Sc3InBN5 [Imm2] by r²SCAN (remark: without LO-TO splitting) => highest phonon wavenumber at q = 0 (without LO–TO splitting) 688 cm⁻¹
Gd2La2ON3 [Pm] by SevenNet-l3i5 (machine-learned potential) (remark: without LO-TO splitting) => highest phonon wavenumber at q = 0 (without LO–TO splitting) 439 cm⁻¹
monoclinic Mg₃Hg₃Se₂S₄ [Cm], fixed Cd₃Hg₃Se₂S₄ cell by r²SCAN (remark: without LO-TO splitting) => highest phonon wavenumber at q = 0 (without LO–TO splitting) 321 cm⁻¹
tetragonal Mg₂YSi₂ [P4/mmm], (001)-plane biaxial strain: -1.6% by HSE (remark: without LO-TO splitting) => highest phonon wavenumber at q = 0 (without LO–TO splitting) 489 cm⁻¹
CdAl4Sb4S [R3m] by GGA-PBEsol (remark: without LO-TO splitting) => highest phonon wavenumber at q = 0 (without LO–TO splitting) 429 cm⁻¹
tetragonal YZnGa₃ [I4mm] by GGA-PBEsol (remark: without LO-TO splitting) => highest phonon wavenumber at q = 0 (without LO–TO splitting) 272 cm⁻¹
tetragonal YW₂Si₂C [P4/mmm] by SevenNet-l3i5 (machine-learned potential) (remark: without LO-TO splitting) => highest phonon wavenumber at q = 0 (without LO–TO splitting) 620 cm⁻¹
tetragonal AlBAs₂ [P4̄m2], ε_biax = +1.5% in the (001) plane, all other strains zero by HSE (remark: without LO-TO splitting) => highest phonon wavenumber at q = 0 (without LO–TO splitting) 625 cm⁻¹
hexagonal-diamond Ge [P63/mmc], +1.2% biaxial strain in the (11-20) plane by optB88-vdW (remark: without LO-TO splitting) => highest phonon wavenumber at q = 0 (without LO–TO splitting) 266 cm⁻¹; vs expt.: unstrained Ge (4-layer polytype, P63/mmc): highest zone-centre phonon 299 cm⁻¹ (powder, Raman)
trigonal CsKAg₂Te₂ [P3̄m1], fixed CsKNa₂Te₂ cell by r²SCAN (remark: without LO-TO splitting) => highest phonon wavenumber at q = 0 (without LO–TO splitting) 143 cm⁻¹
monoclinic In₃GaAs₃Sb [Pm], -1.5% strain applied along the [001] axis by r²SCAN (remark: doubtful: differences from other cells or methods may come from unequal k-meshes, smearings or other settings; without LO-TO splitting) => highest phonon wavenumber at q = 0 (without LO–TO splitting) 225 cm⁻¹
MgPb3SnS5 [R3m], -2.4% uniaxial strain along [0001] by GGA-PBEsol (remark: without LO-TO splitting) => highest phonon wavenumber at q = 0 (without LO–TO splitting) 272 cm⁻¹
trigonal AgSnGaF₆ [P3], (0001)-plane biaxial strain: -3% by r²SCAN (remark: without LO-TO splitting) => highest phonon wavenumber at q = 0 (without LO–TO splitting) 544 cm⁻¹
tetragonal RbNaZn₂P₂ [P4mm] by r²SCAN (remark: without LO-TO splitting) => highest phonon wavenumber at q = 0 (without LO–TO splitting) 299 cm⁻¹
orthorhombic BaLaAgS₃ [Cmcm], +1.5% strain applied along the [001] axis by GGA-PBEsol (remark: without LO-TO splitting) => highest phonon wavenumber at q = 0 (without LO–TO splitting) 267 cm⁻¹
triclinic BeAg₂HfTe₃Se [P1] by r²SCAN (remark: without LO-TO splitting) => highest phonon wavenumber at q = 0 (without LO–TO splitting) 429 cm⁻¹